Computed values

Within PET-OMat-S (machine-learned potential), skutterudite RhSb3 (remark: without LO-TO splitting) is found to have a top zone-centre optical mode of 219 1/cm.

layered perovskite Sr2TiO4 (-1.5% equibiaxial strain in (100)) was studied in DFT-PBEsol, where its min. optical phonon freq. at Γ (imag. as negative) equals 103.9 1/cm.

Within SevenNet-l3i5+D3(BJ) (machine-learned potential), K4SbTaO6 (P3) (-4.5% uniaxial deformation along [0001]) is found to have a min. optical phonon freq. at Γ (imag. as negative) of 69.29 1/cm.

Within DFT-PBEsol, ordered MgS0.5Se0.5 (R-3m) ((11-20) biaxial strain, ε∥ = +2.4%, ε⊥ = 0) is found to have an avg. NN distance rNN of 2.672 Å, a min. Mg–1NN distance of 2.653 Å and a longest Mg–neighbour distance in the first coordination sphere of 2.752 Å.

ordered In0.5Al0.5As0.75P0.25 (Pmm2) was studied in PET-OMat-S (machine-learned potential), where its ΔE relative to the Fmm2 configuration equals 0.245 meV/atom.

Within DFT-PBE, antifluorite Na2S (Fm-3m) is found to have a static dielectric constant ε0 of 7.0. In the lab, it shows a static permittivity of 5.

Within DFT-PBE, a 2D sheet of TiSnS4 (titanium tin sulfide) (-3% in-plane biaxial strain) is found to have a calculated electronic band gap of 0.00 eV.

Within DFT (LDA), Au5HCl4 (I4/mmm) (remark: doubtful: it relaxed to a cell whose proportions differ from the given one's by over 8%) is found to have a volume of 20.8 Å³/atom.

Within DFT (LDA), ordered Sn0.25Ge0.25Si0.5O2 (C2) (-1.2% equibiaxial strain in (100)) is found to have a CBM effective mass of 0.52 m_e.

Within MACE-MPA-0 (machine-learned potential), ordered CoSn0.5Si0.5 (Imm2) ((100) biaxial strain, ε∥ = -3%, ε⊥ = 0) is found to have an energy difference ΔE with respect to the unstrained lattice of 34.84 meV/atom and a mean in-plane normal stress in the tension-positive convention of -13.61 GPa.

Within PET-OMat-S (machine-learned potential), Co2PtPd intermetallic (Cmmm) (remark: without LO-TO splitting) is found to have a top zone-centre optical mode of 241 1/cm.

SrCaCu2Sb2 (P-3m1) (+1% uniaxial strain along [0001]) was studied in DFT-PBE, where its unit cell dimension a equals 4.505 Å, its c equals 8.643 Å, its ρ_calc equals 5.447 g/cm³, its avg. NN distance rNN equals 2.855 Å, its min. Ca–1NN distance equals 3.278 Å and its longest Ca–neighbour distance in the first coordination sphere equals 3.321 Å.

ordered ZrGe0.5Si1.5 (C2/m) was studied in WC, where its average DOS within approximately ±0.4 eV of the Fermi level equals 0.266 states/eV per atom.

TiPtNi (Imm2) was studied in DFT-PBE, where its volume equals 14.0 Å³/atom.

beta-CrPO4 (Cmcm) was studied in SCAN (remark: not the ground state; doubtful: it includes the strain energy of another functional's geometry), where its ΔEf equals -2.55 eV per atom.

rock-salt YS (Fm-3m) was studied in WC, where its average DOS within approximately ±0.2 eV of the Fermi level equals 0.465 states/eV per atom and its ⟨vF⟩ equals 8.595 10⁵ m/s.

Within DFT (LDA), ordered Hf0.5Ti0.5OsAs (Amm2) (-0.5% equibiaxial strain in (100)) is found to have a longest As–neighbour distance in the first coordination sphere of 2.804 Å and a strain along the (100) plane normal of 0.538 %.

Within hybrid DFT (HSE06), cubic perovskite SrRuO3 is found to have a maximum atom-resolved spin moment of 1.257 Bohr magnetons. Experimentally, SrRuO3 (Pnma) has an ordered moment of 1.4 μB (for Ru, neutron powder diffraction).

ordered Cd0.5Zn0.5SiO3 (R3) was studied in MACE-MPA-0 (machine-learned potential), where its K0 equals 105 GPa.

Within MACE-MPA-0+D3(BJ) (machine-learned potential), rutile HfO2 (P42/mnm) (under an applied pressure of 3 GPa) is found to have a volume of 12.4 Å³/atom. As measured, HfO2 (P21/c) at ambient pressure has a volume of 11.53 Å³/atom (diffraction).

Within DFT-PBEsol, ordered K0.25Cs0.75Br0.25I0.25Cl0.5 (P4/mmm) ([001], [100] shear strain component = +1.5%) (remark: doubtful) is found to have a hole eff. mass (directional harmonic avg.) of 1.024 m_e.

FeSn2 (Fmmm) was studied in rSCAN, where its average DOS within approximately ±0.4 eV of the Fermi level equals 0.401 states/eV per atom and its maximum atom-resolved spin moment equals 2.437 Bohr magnetons. Experiment gives FeSn2 (I4/mcm) an ordered moment of 1.7 μB (for Fe, 5 K, magnetic structure in MAGNDATA).

Within SevenNet-0 (machine-learned potential), CaMgAsCl (Pmm2) is found to have an isotropic shear modulus μ (Hill approximation) of 15.40 GPa, a Hill-averaged Young's modulus of 40.72 GPa, a Poisson's ratio (Voigt–Reuss–Hill average) of 0.322, a longitudinal sound velocity vl (polycrystalline) of 4.519 km s⁻¹, a transverse wave speed cT in a polycrystalline solid of 2.315 km s⁻¹ and a Debye temperature derived from elastic moduli of 263.2 K.

Within DFT-PBEsol, PdAuSn8 intermetallic (C222) ((001) biaxial strain, ε∥ = +1.5%, ε⊥ = 0) is found to have a calculated electronic band gap of 0.00 eV.

Within MACE-MPA-0 (machine-learned potential), Al3TaO7 (C2221) is found to have a ΔEf of -2.74 eV per atom.

Within DFT (r2SCAN), KLaSn2O6 (potassium lanthanum tin oxide) (Fm-3m) is found to have a ρ_calc of 6.387 g/cm³, an avg. NN distance rNN of 2.193 Å, a unit cell dimension a of 8.102 Å and a shortest distance between tin and a neighbouring atom of 2.026 Å.

Within vdW-DF, K2PtH6 (potassium platinum hydride) (Fm-3m) is found to have a volume of 15.7 Å³/atom.

Y3Sc3InN7 (yttrium scandium indium nitride) (R3m) (-1.5% uniaxial deformation along [0001]) was studied in PET-OMat-S (machine-learned potential), where its volume equals 13.0 Å³/atom.

Within DFT-PBE, ordered Sn0.25Si0.75C (Cm) is found to have a hole eff. mass (directional harmonic avg.) of 0.673 m_e.

Within DFT-PBEsol, berlinite (AlPO4) (P3221) (-1.5% uniaxial deformation along [11-20]) is found to have a unit cell dimension a of 4.979 Å, a c of 11.04 Å, a ρ_calc of 2.585 g/cm³, an avg. NN distance rNN of 1.569 Å, a min. P–1NN distance of 1.533 Å and a longest P–neighbour distance in the first coordination sphere of 1.537 Å. Experiment gives unstrained AlPO4 (berlinite, P3121) a = 4.92, c = 10.91 Å. Experiment gives unstrained AlPO4 (trigonal, P3121) a density of 2.566 g/cm³ (293 K).

Within DFT-PBEsol, CoPdAuIn (F-43m) (at 4 GPa) is found to have a net spin moment of 0.39 μB per atom.

A15 Nb3Al (Pm-3n) (+1% biaxial strain in the (110) plane) was studied in revPBE, where its average DOS within approximately ±0.2 eV of the Fermi level equals 1.401 states/eV per atom.